Calculated properties

CoPt (P4/nmm), (100) slab, 10.7 Å thick
functional: PET-OMat-S (machine-learned potential)
surface formation energy: 2.2 J m-2

Sn6AsP2Se6 (C2/m)
functional: rev-vdW-DF2
ΔEf: -0.2 eV atom⁻¹

MgCd2ZnSe4 (P-42m), neutral Mg_Zn center, 32-atom supercell, referenced to the pure elements
functional: PBEsol
energy of formation: -1.1 eV

Ti2Pt2GaSb (I-42d), Nb substituting for Ti, 1 in 8
functional: LDA
calculated maximum gap around the Fermi energy: 0.721 eV
calculated HOMO-LUMO gap: 0.000 eV

HfTiAl4 (F-43m), Pb_Al center, site fraction 1/32
functional: PBEsol
D(E) averaged from about 0.4 eV below to about 0.4 eV above EF: 0.476 states/eV per atom

RuN2 (Pnnm), Br_N center, site fraction 1/16
functional: PBEsol
D(E) averaged from about 0.4 eV below to about 0.4 eV above EF: 0.451 states/eV per atom

NaGdSe2 (R-3m)
functional: r²SCAN
largest atomic spin magnetic moment: 7.020 μB

Fe4Ir, (110)-cut slab, ~9 Å slab cut parallel to {310} of the cubic parent structure, with Ru occupying the outermost Fe sites
functional: PBEsol+DMFT
largest paramagnetic-state d-shell local moment at long times: 2.392 μB
largest instantaneous d-shell moment m_inst: 2.697 μB

spinel SnGe2N4, neutral V_Ge center, cell size N_atoms = 28
functional: r²SCAN
calculated HOMO-LUMO gap: 0.000 eV

IrCuAl2 (Fm-3m), neutral Cu_Al center, 32-atom supercell, referenced to the pure elements
functional: optB88-vdW
remark: doubtful: it includes the strain energy of another functional's geometry
energy of formation: 0.7 eV

Th3NpO4Se4 (I4mm)
functional: r²SCAN
total magnetic moment per atom: 0.3 μ_B/atom

FeCo2Ni (R3m), (11-20) slab, 6.2 Å thick
functional: r²SCAN
D(E) averaged from about 0.2 eV below to about 0.2 eV above EF: 0.795 states/eV per atom
spin polarisation of the electronic states near the Fermi level: -68.89 %
largest atomic spin magnetic moment: 3.253 μB

YB4 (P4/mbm), Cd_Y center, site fraction 1/8
functional: r²SCAN+SOC
substitution energy: 5.0 eV

Sr2CaIn2As4 (C2/m)
functional: r²SCAN
ΔEf: -1.0 eV atom⁻¹

1T-PtS2 (P-3m1), Ta substituting for Pt, 1 in 9
functional: LDA
calculated maximum gap around the Fermi energy: 0.659 eV
calculated HOMO-LUMO gap: 0.000 eV
expt.: undoped PtS2 (P-3m1): band gap = 0.7 eV (powder, quoted from Hulliger)

La5AuSn2 (Pbam), (100) slab, 12.1 Å thick
functional: r²SCAN+SOC
D(E) averaged from about 0.2 eV below to about 0.2 eV above EF: 0.897 states/eV per atom

Mg6CrNiO8 (P4/mmm)
functional: r²SCAN
unit cell dimension a: 4.236 Å
lattice parameter c: 8.369 Å

TiNiP (Pnma), (001) slab, 13.7 Å thick
functional: r²SCAN
average nearest-neighbour interatomic distance: 2.345 Å
distance between the top and bottom atomic planes of the slab: 12.59 Å
shortest interatomic contact: 2.227 Å

MnCu2Ga (Fm-3m), (110) surface, 4.1 Å film
functional: HSE06
work function φ: 4.3 eV

La8Bi3Te4Se (R-3m), Mo_Bi center, site fraction 1/6
functional: PBEsol
substitution energy: 4.0 eV

TiRuO3 (P21/m), (001) surface, 13.4 Å film
functional: HSE06
average nearest-neighbour interatomic distance: 1.965 Å
distance between the top and bottom atomic planes of the slab: 13.22 Å
shortest interatomic contact: 1.834 Å

Al5As2Sb3 (Cm), Si_As center (site 1 of 2), site fraction 1/6
functional: HSE06
calculated maximum gap around the Fermi energy: 1.536 eV
calculated HOMO-LUMO gap: 0.000 eV

ZrIn2Ga (P4/mmm), neutral In_Ga center, cell size N_atoms = 32
functional: PBEsol
D(E) averaged from about 0.4 eV below to about 0.4 eV above EF: 0.427 states/eV per atom

K3WS4 (I-43m), (001) surface, 15.2 Å film
functional: r²SCAN
surface formation energy: 0.3 J m-2

YIr2B2 (Fddd)
functional: PBEsol
D(E) averaged from about 0.2 eV below to about 0.2 eV above EF: 0.469 states/eV per atom

Mg3Y3Pd2Au (P-62m), (10-10) slab, 12.9 Å thick
functional: r²SCAN
average nearest-neighbour interatomic distance: 2.819 Å
distance between the top and bottom atomic planes of the slab: 11.48 Å
shortest interatomic contact: 2.710 Å

Ca3Cu2Zn2Sb4 (P-3m1), Li_Zn center, site fraction 1/6
functional: r²SCAN
substitution energy: -0.9 eV

BaCaTa2O6 (P4/mmm), neutral V_O center (6-fold site), cell size N_atoms = 30
functional: HSE06
D(E) averaged from about 0.4 eV below to about 0.4 eV above EF: 0.195 states/eV per atom

ScSeS (P-1), (110) slab, 11.5 Å thick
functional: HSE06
electron affinity (EA): 4.3 eV

HfZrSbAs (P-3m1), (11-20) slab, 3.9 Å thick
functional: HSE06
work function φ: 4.6 eV

Mo3PdSe8 (R-3)
functional: PBEsol
average volume per atom: 19 Å3/atom

CaLu2Po4 (P2/m), neutral V_Po center (5-fold site), cell size N_atoms = 28
functional: HSE06
calculated maximum gap around the Fermi energy: 0.649 eV
calculated HOMO-LUMO gap: 0.649 eV